First-principles data

Formula; Symmetry; Case; Method; Remark; Intrinsic resistivity at 300 K [uOhm cm]; expt.
LaSrGe4; I-4m2; -; r2SCAN; -; 85; -
CuPt-type AgPd; -; -; PBEsol; -; 3; -
Nb5Ta4; P-3m1; using the Ta4W5 cell parameters; r2SCAN; -; 18; -
MnP-type WP; Pnma; -; PBEsol; -; 35; resistivity = 40 μΩ cm (orthorhombic MnP-type (B31), single crystal, 295 K, four-probe resistivity)
AlInTi2C; P4/mmm; -; r2SCAN; -; 44; -
Al2La2S; R-3m; -; PBEsol; -; 35; -
InAgAuY; F-43m; -; PBEsol; -; 21; -
CuWTi; P4/nmm; ε_biax = +1.2% in the (110) plane; r2SCAN; -; 15; -
Ca2Rh; I4/mmm; -; PBEsol; -; 5; -
BaRhGa3; I4mm; -; r2SCAN; -; 34; -
SnPtRhSc; I-4m2; -; r2SCAN; -; 38; -
Rh3Zr2Y; P4/mmm; -; r2SCAN; -; 35; -
In6ScY; P4/mmm; -; PBEsol; -; 20; -
W2Ta; Fd-3m; -; PBEsol; -; 65; -
Hf2NbC2N; I4mm; -; PBEsol; -; 21; -
CuZr6Si2; P-62m; -; PBEsol; -; 81; -
Mg2LaPtGa; I4mm; -; PBEsol; -; 23; -
InBSb2; P-4m2; +0.8% uniaxial strain parallel to [001]; PBEsol; doubtful; 82; -
WZrTiN3; P-6; using the TiNbWN3 cell parameters; r2SCAN; -; 34; -
Y4N3; I4/mmm; -; PBEsol; -; 24; -
BaAgGa3; I4mm; -; PBEsol; -; 23; -
Pt3Y2Ca; P4/mmm; -; PBEsol; -; 8; -
GaAlTa4; I422; -; r2SCAN; doubtful; 56; -
Y2InGa; Amm2; -; PBEsol; -; 44; -
AlCu2Mg2; Immm; -; PBEsol; -; 6; -
MoP; P-6m2; -; r2SCAN; -; 11; -
ZrCu5; F-43m; -; PBEsol; -; 36; -
Ni2LaSi; R-3m; -; r2SCAN; -; 16; -
Y3Zn2Ga; P-3m1; -; r2SCAN; -; 45; -
Nb2Ta2CN; P-3m1; using the Ta2Mo2CN cell parameters; PBEsol; -; 16; -
PtCoSi4; P4/mmm; -; PBEsol; -; 14; -
InMg2; I4/mmm; -; PBEsol; -; 5; -